{"formula": "TiMoS3Se", "sg": "P3m1", "case": "Nb substituting for Ti, 1 in 4", "xc": "LDA", "remark": "doubtful: it includes the strain energy of another functional's geometry", "substitution energy E_sub [eV]": 0.59}
{"formula": "(110)-oriented NiPd2Co surface", "sg": "Pmmm, No. 47", "case": "6.4 Å thick film", "xc": "PBEsol", "remark": "doubtful: the cells may differ in a second way, such as a distortion that only some of them made, so their differences needn't come from the stated change", "net spin moment [μB/atom]": 0.91}
{"formula": "zinc-blende BeSe", "sg": "F-43m", "case": "neutral Li interstitial, 32-atom cell", "xc": "PBEsol+D3", "remark": "doubtful: the moment doesn't fit the electron count, so bands are partly filled on this k-mesh", "total spin moment ms of the cell [μB]": 0.574, "maximum local spin moment [μB]": 0.005}
{"formula": "sinoite (Si2N2O)", "case": "neutral hydrogen interstitial, 40-atom supercell, referenced to the pure elements", "xc": "r2SCAN", "formation energy [eV]": 2.44}
{"formula": "ordered NiGe0.25Si0.75", "sg": "Pm, No. 6", "case": "arsenic dopant on a silicon site (site 1 of 3), 1 out of 12", "xc": "r2SCAN", "DOS within ~0.4 eV of EF [states/eV per atom]": 0.306}
{"formula": "WNbSTe3", "sg": "P3m1, No. 156", "case": "antimony dopant on a tellurium site (site 3 of 3), 1 out of 12", "xc": "r2SCAN", "DOS within ~0.4 eV of EF [states/eV per atom]": 0.428}
{"formula": "ordered ZnSe0.5S0.5", "sg": "P3m1, No. 156", "case": "iron dopant on a zinc site (next to 3 S and 1 Se), 1 out of 16", "xc": "r2SCAN", "total spin moment ms of the cell [μB]": 4, "maximum local spin moment [μB]": 3.353}
{"formula": "(110)-oriented CdMn2Si surface", "sg": "P4/mmm, No. 123", "case": "3.9 Å thick film", "xc": "RPBE", "vacuum work function [eV]": 3.97}
{"formula": "ordered In0.25Ga0.75Se0.75S0.25", "sg": "P3m1, No. 156", "case": "neutral gallium vacancy defect (next to 1 Ga and 3 S), 32-atom supercell, +2% in-plane biaxial strain, (0001)-oriented in the ordered crystal's frame", "xc": "PBE+D3(BJ)", "calculated E_LUMO − E_HOMO [eV]": 0.000}
{"formula": "MoRuK2O6", "sg": "P4/mmm, No. 123", "case": "neutral hydrogen interstitial, simulation box of 30 atoms", "xc": "PBE", "largest host-atom relaxation distance [Å]": 0.143}
{"formula": "(11-20)-oriented Si2CGe surface", "sg": "R3m, No. 160", "case": "10.0 Å thick film", "xc": "PBE+rVV10L", "remark": "doubtful: it includes the strain energy of another functional's geometry", "surface formation energy [J/m2]": 0.50}
{"formula": "ordered GaTe0.25Se0.75", "sg": "P2/m, No. 10", "case": "2D sheet, 1 ML", "xc": "PBEsol+D3(BJ)", "remark": "doubtful", "EA [eV]": 3.64}
{"formula": "ordered Al0.75Ga0.25As", "sg": "Pm-3m, No. 221", "xc": "PBE", "K0 [GPa]": 79}
{"formula": "trigonal Ti2C", "sg": "R-3m, No. 166", "xc": "PBEsol", "DOS within ~0.2 eV of EF [states/eV per atom]": 0.606, "Fermi velocity averaged over the Fermi surface [10⁵ m/s]": 2.959}
{"formula": "BN", "sg": "P-6m2", "case": "sheet, 1 layer", "xc": "LDA", "calculated direct band gap [eV]": 4.603, "experiment": "BN (hexagonal (h-BN), P63/mmc): smallest direct gap = 6.45 eV (film, doped, 300 K, photocurrent excitation spectroscopy)"}
{"formula": "CrB4", "sg": "Pnnm", "case": "S substituting for B (4-fold site), 6.25% S", "xc": "r2SCAN", "DOS within ~0.4 eV of EF [states/eV per atom]": 0.234}